## rock-salt barium oxide [Fm-3m]
DFT (PBEsol) results
remark: without LO-TO splitting
top zone-centre optical mode: 78 cm^-1
measured: highest zone-centre phonon = 146 cm⁻¹ (infrared TO mode)

## δ′-niobium nitride
WC results
electronic DOS in a window of about ±0.2 eV centered on the Fermi energy: 0.202 states/eV per atom
average Fermi velocity: 4.710 10⁵ m/s

## ordered Sc0.5Al0.5N [P-4m2], +1.5% biaxial strain in the (100) plane, other dimensions held
PET-OMat-S (machine-learned potential) results
total energy per atom referenced to zero strain: 6.538 meV per atom
avg. in-plane stress (+ = tension): 5.365 GPa

## WNbC [R3m]
SevenNet-l3i5 (machine-learned potential) results
volume: 14 Å³ per atom